Within GGA-PBE, Ba2YTaO6 (Fm-3m) (compare: mixture) is found to have a V_atom (PBE) of 15.41 A^3/atom and a formation energy (DFT-PBE) of -3.172 eV per atom. InCu₂NaI₆ (Cm) was studied in HSE, where its theoretical E_gap equals 0.4 eV. Within r²SCAN, Ga₈CoGd₂ (P4/mmm) is found to have a compression modulus of 84 GPa. Mn₂AgLiO₅ (C2/m) was studied in GGA-PBEsol, where its net spin moment equals 0.0 μB/atom. CuFeO₃H₂F (Cc) was studied in a study of an altermagnet's splitting in HSE06 (with r2SCAN's k-mesh correction) (remark: from a coarse k-mesh), where its average altermagnetic splitting ⟨ΔE⟩ from HSE06 equals 0.064 eV. Experimentally, HgPtF6 (R-3) has a density of 7.55 g/cm³ (LiSbF6 type, powder). Within GGA-PBE, HgPtF6 (R-3) is found to have a ρ of 6.87 g/cm3, a signed distance to the hull of all other phases (positive above) of -100 meV atom⁻¹ and an energy of cohesion of 2.99 eV per atom. Experimentally, SnFe (P6/mmm) has an ordered moment of 1.85 μB (hexagonal kagome (CoSn type), for Fe, 100 K). Within r²SCAN, kagome SnFe (P6/mmm) is found to have a maximum on-site magnetic moment of 2.60 μ_B, a spontaneous magnetization of 0.76 T, an unsigned degree of spin polarisation at E_F of 7 % and an energetic preference for ferromagnetism over the lowest-lying alternative ordering of 12 meV per magnetic atom. Within evGW0, AlNaS₂ (R3̄m) is found to have a theoretical E_gap of 4.3 eV.